First-principles data

crystal & space group & system & functional & remark & result & measured \\
\hline
GdAlO3 & R-3c & - & HSEsol & doubtful: the step to a band edge, which was taken from another method's bands, may not hold here & calculated band gap E$_{g}$ 6.4 eV & GdAlO3 (Pnma): optical gap = 7.08 eV (host exciton energy) \\
ordered GaP$_{0.2}$As$_{0.8}$ & No. 160 & (11-20)-oriented surface, film thickness 4.0 Å & GGA-PBE & - & electron affinity 3.7 eV & - \\
fcc cobalt & - & (110)-oriented surface, film thickness 3.7 Å & GGA-PBE & - & net spin moment 1.8 μ_B/atom & - \\
tetragonal beta-bismuth(III) oxide & - & (001)-oriented surface, film thickness 8.3 Å & optB88-vdW & - & VBM depth below vacuum 6.7 eV & - \\
fcc copper & - & (111)-oriented surface, film thickness 8.4 Å & GGA-PBE & - & workfunction 4.7 eV & work function = 4.94 eV (fcc, single crystal, (111) face, photoemission) \\
Cu2Zn & Cmcm & (001) surface, 7.4 Å film & GGA-PBEsol & - & surface formation energy 1.6 J/m^2 & - \\
Bi2Te3 & R-3m & - & HSE06@PBE & - & calculated lowest direct bandgap 0.528 eV & smallest direct gap = 0.18 eV \\
α-cesium chloride & - & $\mathrm{I_{Cl}}$ center, substituted fraction x = 1/16 & revTPSS & doubtful: it includes the strain energy of another functional's geometry & substitution energy E$_{sub}$ 0.9 eV & - \\